Computed values

Formula & Space group & Case & Method & Remark & Result & measured \\
\hline
hexagonal antiperovskite Ba3NSb & #194 & (11-20) surface plane, 11.4 Å thick layer & DFT (PBE) & - & average nearest-neighbour interatomic distance 2.849 Å; film thickness t from the outermost nuclear positions 10.89 Å; minimum nearest-neighbour distance 2.543 Å & - \\
WZ indium(III) arsenide & - & - & DFT (PBEsol) & - & cell volume per atom 28 Å3/atom & InAs (F-43m): volume = 27.79 Å³/atom (diffraction) \\
CGe2Si2Sn & #8 & - & DFT-LDA & - & near-Fermi-level density of states (DOS, window half-width ≈ 0.4 eV) 0.156 states/eV per atom & - \\
Co3Pd2 & #139 & - & DFT (PBEsol) & - & cell volume per atom 12 Å3/atom & - \\
SeTeZn2 & #156 & (11-20) surface plane, 4.1 Å thick layer & PBEsol+U & - & calculated band gap E_g 2.9 eV & bulk ZnSe0.5Te0.5 (alloy, F-43m): band gap = 2.3 eV \\
AuInSn8 & #21 & - & DFT-LDA & - & near-Fermi-level density of states (DOS, window half-width ≈ 0.4 eV) 0.395 states/eV per atom & - \\
AlCu6Ti & #25 & - & DFT-LDA & - & near-Fermi-level density of states (DOS, window half-width ≈ 0.4 eV) 0.470 states/eV per atom & - \\
AlCu & - & (11-20) thin film, ~10 Å thick & r2SCAN+D3(BJ) & - & calculated band gap E_g 0.0 eV & - \\
MoSi4W & #65 & - & AM05 & - & calculated band gap E_g 0.0 eV & - \\
CoNi3B2 & Fmm2 & (110) surface, 7.2 Å film & WC & - & work function φ 4.7 eV & - \\
Cd4S2SeTe & #8 & (010) surface plane, 10.7 Å thick layer & Stillinger-Weber (force field) & - & surface energy σ 0.7 J m-2 & - \\
Ge3O8Si & #12 & Sb dopant on a Si site, 1 of 4 replaced & DFT (PBEsol) & - & substitution energy E_sub 5.9 eV & - \\
CdPbSSe & #160 & (11-20) surface plane, 6.1 Å thick layer & DFT-LDA & doubtful: it includes the strain energy of another functional's geometry & surface energy σ 0.5 J m-2 & - \\
magnesium metatitanate & #12 & (001) surface plane, 5.9 Å thick layer & DFT (PBE) & - & average nearest-neighbour interatomic distance 1.907 Å; film thickness t from the outermost nuclear positions 4.392 Å; minimum nearest-neighbour distance 1.890 Å & - \\
AlB2P2Sb & #156 & (11-20) surface plane, 3.6 Å thick layer & DFT (PBE) & - & surface energy σ 0.6 J m-2 & - \\
AgAlLi2 & #216 & - & DFT (PBEsol) & - & unit cell dimension a 6.245 Å; ρ 4.055 g/cm^3; average nearest-neighbour interatomic distance 2.704 Å; minimum nearest-neighbour distance 2.704 Å & a = 6.35 Å \\
SnSi3 & I-42d & - & DFT (PBEsol) & doubtful: it includes the strain energy of another functional's geometry & ΔH_mix from the I41/amd end members Sn and Si 115.2 meV per atom & - \\
Ti2Co3GeSi3 & Amm2 & - & MACE-MPA-0 (machine-learned potential) & - & bulk modulus 160 GPa & - \\
Co3Mn3O4S2 & #12 & - & DFT (PBEsol) & doubtful & E_form -0.7 eV atom⁻¹ & - \\
GeSi & #44 & As dopant on a Ge site, +1.2% (110) epitaxial strain, dopant fraction 1/16 & PET-OMat-S (machine-learned potential) & - & substitution energy E_sub 0.2 eV & - \\
N5Ta8 & #123 & - & DFT (PBEsol) & - & unit cell dimension a 4.310 Å; lattice parameter c 8.678 Å & - \\
GaInSSe & #160 & isolated sheet, 1 monolayer & HSE06@PBE & - & EA 4.2 eV & - \\
HfN3TiZr & #156 & - & DFT (PBEsol) & - & unit cell dimension a 3.139 Å; lattice parameter c 7.637 Å & - \\
AgInTe2 & I-42d & (110) surface, 9.1 Å film & DFT (PBE) & - & EA 4.2 eV & - \\
SSeW & #160 & - & WC & - & calculated band gap E_g 0.8 eV & SSeW (R3m): optical gap = 1.84 eV (film, 1 layer, photoluminescence band centre) \\
Cr2Hf3N8Ti3 & #71 & - & PET-OMat-S (machine-learned potential) & - & E_form -1.4 eV atom⁻¹ & - \\
Ba2Sn & Pnma & (010) surface, 8.3 Å film & MACE-MPA-0 (machine-learned potential) & - & surface energy σ 0.4 J m-2 & - \\
SSe7Si2Sn2 & #1 & - & r2SCAN meta-GGA & - & mixing energy relative to Sn4SSe7 and Si4SSe7 in the C2 structure -14.61 meV per atom & - \\
Mg2P2Pb & #115 & - & MACE-MPA-0 (machine-learned potential) & - & cell volume per atom 22 Å3/atom & - \\
Ga2InSb3 & #119 & (100) surface plane, 6.6 Å thick layer & DFT-LDA & - & E_vac − E_VBM 4.6 eV & - \\
β-NaFeO2-type magnesium silicon nitride & - & (010) surface plane, 16.2 Å thick layer & DFT (PBE) & - & EA 2.5 eV & - \\
gamma-YDS & - & (010) surface plane, 10.8 Å thick layer & rev-vdW-DF2 & - & E_vac − E_VBM 6.6 eV & - \\